DFT results

When Sr2HfMnO6 [No. 123] is calculated with GGA-PBE (remark: not the ground state), the theoretical band gap is 0.00 eV. We ran PET-MAD-S 1.6+D3(BJ) (machine-learned potential) on BiSb3SeTe5 [No. 160] and found that its isotropic shear modulus μ (Hill approximation) is 18.29 GPa and its Hill-averaged Young's modulus is 46.19 GPa. When AlB3N2P2 [No. 187] is calculated with GFN1-xTB (tight binding) (remark: doubtful: it relaxed to a cell whose proportions differ from the given one's by over 8%; without LO-TO splitting), the top zone-centre optical mode is 879 1/cm. We ran GGA-PBEsol on YSc2In2N5 [No. 44] and found that its bulk modulus B is 187 GPa. When CrTaS4 [Cmmm] (+1.5% uniaxial strain along [010]) is calculated with GGA-PBE, the theoretical band gap is 0.00 eV. We ran vdW-DF-C09 on rutile-type iridium dioxide and found that its volume is 10.6 Å3/atom. As measured, it has a volume of 10.68 Å³/atom (diffraction). We ran r²SCAN on lead dichloride [No. 225] and found that its volume is 28.5 Å3/atom. Experimentally, PbCl2 (Pnma) has a volume of 25.91 Å³/atom (diffraction). We ran GGA-PBE on SnSi3O8 [No. 5] and found that its E_form is -2.43 eV per atom. When LuAgNi6O8 [No. 148] is calculated with PBE+U, the lattice parameter a is 8.092 Å and the c is 9.611 Å. We ran GGA-PBE on strontium disilicide [No. 213] and found that its volume is 23.4 Å3/atom. In the lab, it shows a volume of 23.26 Å³/atom (diffraction). We ran GGA-PBE on B2AsSb [P-4m2] (-2% biaxial strain in the (001) plane) and found that its energy relative to the unstrained structure is 10.60 meV atom⁻¹ and its mean biaxial stress (tension positive) is -5.233 GPa. We ran GGA-PBEsol on CsTe2O6 [No. 166] (-1% biaxial strain in the (11-20) plane) (remark: doubtful: the cells may differ in a second way, such as a distortion that only some of them made, so their differences needn't come from the stated change) and found that its D(E) averaged from about 0.4 eV below to about 0.4 eV above EF is 0.070 states/eV per atom, its energy relative to the unstrained structure is 5.464 meV atom⁻¹ and its mean biaxial stress (tension positive) is -1.799 GPa. When HfSn2S5Se [No. 156] is calculated with PBE+D3(BJ), the theoretical band gap is 0.63 eV. When hafnium titanate [No. 31] is calculated with PET-OMAD-S (machine-learned potential), the volume is 18.5 Å3/atom. When BiTiO3 [Pm-3m] is calculated with GGA-PBEsol, the D(E) averaged from about 0.2 eV below to about 0.2 eV above EF is 0.450 states/eV per atom. When smithsonite (zinc(II) carbonate) (-0.8% biaxial strain in the (0001) plane) is calculated with MACE-MPA-0 (machine-learned potential), the energy relative to the unstrained structure is 1.021 meV atom⁻¹ and the mean biaxial stress (tension positive) is -2.089 GPa. When TaMoS2Se2 [No. 187] is calculated with GGA-PBE (remark: doubtful: it includes the strain energy of another functional's geometry), the E_form is -0.82 eV per atom. We ran r²SCAN on BaMnSb2 [I4/mmm] (+2.4% biaxial strain in the (100) plane) and found that its magnetization M is 0.00 μB per atom. We ran PET-OMat-S (machine-learned potential) on IrCoSi2 [P21] (-2% uniaxial strain along [100]) and found that its volume is 12.3 Å3/atom. When OsAgS3 [No. 161] is calculated with GGA-PBE, the lattice parameter a is 6.293 Å, the c is 15.93 Å, the mass density is 7.192 g cm⁻³, the mean distance to the closest neighbouring atom is 2.352 Å, the minimum distance from Ag to its nearest neighbors is 2.506 Å and the distance from Ag to its farthest first-shell neighbor is 2.608 Å. We ran SevenNet-l3i5 (machine-learned potential) on osmium(IV) sulfide [No. 58] and found that its volume is 15.7 Å3/atom. When OsS2 (Pa-3) is measured, the volume is 14.79 Å³/atom (diffraction). We ran GGA-PBE on Hf2TaC3 [No. 139] and found that its D(E) averaged from about 0.2 eV below to about 0.2 eV above EF is 0.216 states/eV per atom. When hexagonal close-packed technetium (at 5 GPa) is calculated with GGA-PBEsol, the lattice parameter a is 2.709 Å, the c is 4.330 Å, the mass density is 11.81 g cm⁻³, the mean distance to the closest neighbouring atom is 2.671 Å, the minimum distance from Tc to its nearest neighbors is 2.671 Å and the distance from Tc to its farthest first-shell neighbor is 2.709 Å. Measurements on Tc (hexagonal, P63/mmc) at ambient pressure find a = 2.743, c = 4.4 Å and a density of 11.5 g/cm³ (293.15 K). When geikielite (magnesium metatitanate) is calculated with PET-OMat-S (machine-learned potential), the volume is 10.5 Å3/atom. Measurements on it find a volume of 10.26 Å³/atom (diffraction).